Calculations on a Ga2GeSiO7(010) slab (Cm, No. 8) (8.1 Å thick film) with DFT-PBE yield a valence band maximum below the vacuum level of 7.35 eV.
With DFT-PBE, we obtain for a Cs2Au2Br3Cl3(110) slab (Fmm2, No. 42) (12.0 Å thick film) a surface energy σ of 0.07 J/m2.
Calculations on an ε-TaN(10-10) slab (P-62m, No. 189) (10.6 Å thick film) with DFT-r2SCAN yield a density of states within about 0.2 eV of the Fermi energy of 0.378 states/eV per atom.
Calculations on an ultrathin sheet of PbO (P4/nmm, No. 129) (4 ML) with DFT (LDA) yield a cleaving energy of 0.33 J/m2.
With SCAN, we obtain for an AlN(10-10) slab (10.8 Å thick film) a valence band maximum below the vacuum level of 5.86 eV. Measurements on AlN (P63mc) find an ionisation energy of 9.5 eV (air-exposed epitaxial film, unchanged after sputter and anneal, synchrotron ARUPS).
With MS2, we obtain for an ultrathin sheet of TlGaSeTe (R3m, No. 160) (3 ML) a density of states within about 0.2 eV of the Fermi energy of 0.064 states/eV per atom.
Calculations on the V_H[0] defect (next to 1 P) in H4PF (P63mc, No. 186) (36-site supercell) with DFT-PBEsol yield an average outward displacement of the defect's nearest neighbors of -0.075 Å and a maximum atomic displacement in the host lattice of 0.289 Å.
Calculations on an ultrathin sheet of CdI2-type GeI2 (P-3m1, No. 164) (4 ML) with rev-vdW-DF2 yield a mean NN distance of 3.017 Å, a separation of the outermost nuclei along the surface normal of 24.24 Å and an average interlayer distance d of 6.905 Å.
With DFT (LDA), we obtain for a neutral Si vacancy (site 5 of 5) in SnGeSi14 (P-42m) (32-atom cell) an average outward displacement of the defect's nearest neighbors of -0.190 Å and a maximum atomic displacement in the host lattice of 0.206 Å.
With DFT-PBEsol, we obtain for a LiGaTe2(11-20) slab (R3m, No. 160) (8.7 Å thick film) an electron affinity (EA) of 4.25 eV.
Calculations on Se substituting for Cl in Ba2F2BrCl (P4mm) (1 in 4) with MACE-MPA-0+D3(BJ) (machine-learned potential) yield a substitution energy of 2.76 eV.
Calculations on the V_Nb[0] defect in NbN (Amm2, No. 38) (-0.75% biaxial (11-20) strain, 32-atom supercell, Nb-rich conditions) with DFT-PBE yield an energy of formation of 3.23 eV.
With DFT-PBEsol, we obtain for the V_Al[0] defect in LaBiAl2O6 (I-42m, No. 121) (40-site supercell) an average outward displacement of the defect's nearest neighbors of 0.096 Å and a maximum atomic displacement in the host lattice of 0.561 Å.
Calculations on NaLaZrTiO6 (P2/m, No. 10) with DFT-PBE (remark: doubtful) yield a me* of 0.75 m0.
Calculations on ZrTa3C4 (P21/m, No. 11) with MACE-MPA-0 (machine-learned potential) (remark: without LO-TO splitting) yield a highest optical phonon frequency at Γ of 651 1/cm.
With DFT (LDA), we obtain for rock-salt MnO (Fm-3m) (remark: not the ground state) a volume of 9.8 Å³/atom. As measured, it has a volume of 10.97 Å³/atom (diffraction).
Calculations on the O_N defect (next to 3 Hf, 2 Ti and 1 Zr) in Hf2ZrTiN4 (P2/m, No. 10) (12.5% O doping) with DFT-r2SCAN yield a lattice parameter along the a axis of 5.486 Å, a cell parameter along the b axis of 3.179 Å, a c lattice constant of 5.492 Å, a mean distance between the dopant and its 6 nearest neighbours of 2.352 Å and a volumetric strain based on volume per atom of 0.664 %.
Calculations on Bi substituting for Te (6-fold site) in InSbSTe2 (R3m) (1 in 14) with r2SCAN+D4 (remark: doubtful: it relaxed to a cell whose proportions differ from the given one's by over 8%) yield a substitution energy of 0.57 eV.
With HSE06@PBE, we obtain for SiO2 (C2221) a theoretical direct gap Eg,dir of 7.543 eV. Experimentally, SiO2 (P42/mnm) has an optical gap of 8.75 eV (single crystal, 290 K, optical absorption threshold).
With PW91, we obtain for ScGaAl6N8 (P1, No. 1) a me* of 0.30 m0.
Calculations on rhombohedral Bi2Se3 with DFT (LDA) yield a K0 of 52 GPa. Experiment gives Bi2Se3 (R-3m) a bulk modulus of 53 GPa (rhombohedral tetradymite, 300 K, high-pressure powder XRD).
Calculations on the Mo_Ir[0] defect in Mo6IrPt (Pm-3, No. 200) (32-site supercell) with DFT-r2SCAN yield a density of states within about 0.4 eV of the Fermi energy of 0.963 states/eV per atom.
Calculations on the As_S defect in WMoS2Se2 (P-6m2, No. 187) (25% As-doped, at a (0001) biaxial strain of +1.5% (ordered structure's axes)) with RPBE (remark: doubtful) yield a total magnetic moment per cell of 0.071 μ_B and a largest single-site spin moment (m_max) of 0.057 μ_B.
Calculations on Hf2ZrS2Se4 (Cm, No. 8) with r2SCAN+D3(BJ) yield a volume of 24.4 Å³/atom.